## InBi (P4/nmm)
PET-OMat-S (machine-learned potential) results
c$_{44}$: 16.81 GPa
Poisson's ratio (Voigt–Reuss–Hill average): 0.369
speed of sound (longitudinal, polycrystalline): 2.512 km/s
shear sound speed (polycrystalline): 1.145 km/s
θ$_D$ from elastic constants: 121.8 K
observed: Debye temperature 140 K (B10 tetragonal, calorimetric, low-temperature limit)

## wurtzite BeTe (P6$_3$mc)
PET-OMAD-S (machine-learned potential) results
c$_{44}$: 34.65 GPa

## Ba$_2$AsNbO$_6$ (P4/mmm)
MACE-MPA-0 (machine-learned potential) results
c$_{44}$: 59.22 GPa
Poisson's ratio (Voigt–Reuss–Hill average): 0.269
speed of sound (longitudinal, polycrystalline): 5.717 km/s
shear sound speed (polycrystalline): 3.212 km/s
θ$_D$ from elastic constants: 434.5 K

## B1 HfN
rev-vdW-DF2 results
c$_{44}$: 128.0 GPa
Poisson's ratio (Voigt–Reuss–Hill average): 0.248
speed of sound (longitudinal, polycrystalline): 6.008 km/s
shear sound speed (polycrystalline): 3.479 km/s
θ$_D$ from elastic constants: 509.6 K
observed: C44 150 GPa (rock salt), Poisson's ratio 0.28 (sound velocity), Debye temperature 421 K (B1, calorimetric, computed per mole of metal atoms, not per mole of all atoms, low-temperature specific heat)